DFT results

crystal; space group; system; experimental value; theory; remark; average volume per atom [Å³ per atom]
CoFe6Mn; P4/mmm; P4/mmm configuration, 100% heteroatomic pairs; -; MEAM (force field); -; 11.7
CaI2; Pnnm; uniaxial [010] strain of +1.6%; -; PBEsol; -; 39.9
Ru2WTi; P4/mmm; -; -; MACE-MPA-0 (machine-learned potential); -; 14.5
ordered Sn0.5Ge0.5; P6_3/mmc; -; -; r²SCAN; -; 24.1
PtS; P42/mmc; +1% biaxial strain in the (001) plane; unstrained PtS (P42/mmc): volume = 18.36 Å³/atom (diffraction); GFN1-xTB (tight binding); doubtful: it relaxed to a cell whose proportions differ from the given one's by over 8%; 18.8
AlGaLi2O4; C2/m; -1% (001) biaxial strain; -; PBE; -; 8.6
LiKO8I2; R-3m; under 5 GPa pressure; -; PBE+D3(BJ); -; 14.2
InYN2; P4/mmm; -; -; PET-OMAD-S (machine-learned potential); -; 13.6
In2Al2P3Bi; Pm; -; -; PBEsol; -; 25.4
IrTiSi2; P2_1/m; uniaxial [001] strain of +0.75%; -; PBEsol; -; 14.0
ScLa5O9; P3m1; -; -; MACE-MPA-0+D3(BJ) (machine-learned potential); -; 15.3
Hg2ZnCdTe4; P-42m; -; -; PBEsol; -; 32.8